Calculated properties

crystal; space group; system; functional; remark; result; experiment
Ba3 Ge1 O1; Pnma, no. 62; (100) surface plane, 7.5 Å film; DFT (PBEsol); doubtful: the gap is so narrow that the bands may be crossed or inverted; calculated band gap 0.13 eV; bulk Ba3 Ge1 O1 (orthorhombic inverse perovskite, Pnma): band gap = 0.58 eV (ceramic, 300 K, diffuse reflectance)
MnRu2Sb; Fm-3m; -; DFT (PBEsol); -; net spin moment 1.00 Bohr magnetons per atom; -
C2 Ge1 V4 Zn1; P-6m2, no. 187; (11-20) surface plane, 5.9 Å film; DFT (PBEsol); -; E_vac − EF 3.96 eV; -
Ge1 Hg1 K2 Se4; I-42m, no. 121; (100) surface plane, 11.9 Å film; r2SCAN meta-GGA; -; ionisation energy 5.68 eV; -
Fe1 Ta5; P4/mmm, no. 123; (101) surface plane, 9.1 Å film; r²SCAN+rVV10; -; calculated band gap 0.00 eV; -
cubic Laves phase NbCo2; -; Pb atom occupying a Nb lattice site, 1 in 8; WC; -; near-Fermi-level density of states (DOS, window half-width ≈ 0.4 eV) 1.479 states/eV per atom; -
B1 Ca1 Pt3; P-31m, no. 162; -; DFT (PBEsol); -; near-Fermi-level density of states (DOS, window half-width ≈ 0.4 eV) 0.300 states/eV per atom; -
As1 Ca1 Mg2 Sb1; P3m1, no. 156; (11-20) surface plane, 6.7 Å film; r2SCAN meta-GGA; -; ionisation energy 4.62 eV; -
Ba3 Cu2 Pd2; C2/m, no. 12; (010) surface plane, 10.9 Å film; DFT (PBEsol); -; E_vac − EF 2.59 eV; -
Mg1 O6 Si2 Sn1; R3, no. 146; nanosheet, 3 layers; r²SCAN+rVV10; -; CBM effective mass 1.11 m_0; -
Cd1 O3 V1; Pnma, no. 62; (100) surface plane, 7.1 Å film; r2SCAN meta-GGA; -; largest local magnetic moment (spin contribution) 0.780 Bohr magnetons; -
Pd4NiIn5; P4/mmm; -; PET-OMat-S (machine-learned potential); -; lowest zone-centre optic mode frequency (negative when imaginary) 39.06 cm-1; -
Cr2 Mn1 Ti5 Zr4; Amm2, no. 38; -; DFT (PBEsol); -; ΔHf 0.02 eV per atom; -
Al1 Cr1 Fe1 W1; F-43m, no. 216; (110) surface plane, 6.2 Å film; DFT (PBEsol); -; specific surface energy 2.72 J m-2; -
Al1 Sc2 Zn3; P63/mmc, no. 194; -; r2SCAN meta-GGA; -; V/N 16.8 Å3/atom; -
Mg3Pd; -; (11-20) film, about 12 Å thick, with Cd for the outermost Mg; r2SCAN meta-GGA; -; near-Fermi-level density of states (DOS, window half-width ≈ 0.2 eV) 0.457 states/eV per atom; -
N4 Ta1 W3; P-6m2, no. 187; (11-20) surface plane, 7.2 Å film; DFT-LDA; -; E_vac − EF 4.43 eV; -
Ag2 Sr1 Te2; C2/c, no. 15; (001) surface plane, 10.1 Å film; DFT (PBEsol); -; ionisation energy 4.80 eV; -
Al1 Ga1 In1 P3; P21, no. 4; Tl atom occupying an In lattice site, 1 in 8; evGW@r²SCAN; -; "calculated max. energy gap near EF 2.171 eV; calculated electronic gap between occupied and empty levels 2.171 eV"; -
wurtzite BP; P63mc; Au substituting for B, 1 in 36; r2SCAN meta-GGA; -; ΔE_sub 4.50 eV; -
Al8 Co4 Sc1; I4/mmm, no. 139; neutral Sc antisite on the Co site, 26-atom cell, from the pure elements; HSE06 hybrid DFT; doubtful: it includes the strain energy of another functional's geometry; energy of formation 1.47 eV; -
Se3 Y1 Zr1; P-1, no. 2; neutral Zr vacancy, 30-atom cell; HSE06 hybrid DFT; -; near-Fermi-level density of states (DOS, window half-width ≈ 0.4 eV) 0.195 states/eV per atom; -
A15 iron; -; neutral vacancy (14-fold site), 32-atom cell, from the pure elements; MEAM (force field); -; energy of formation 2.01 eV; -
As3 Be2 Ge1 P1 Si1; P1, no. 1; -; r2SCAN meta-GGA; -; mean bond length at the As site for 4-fold coordination 2.325 Å; -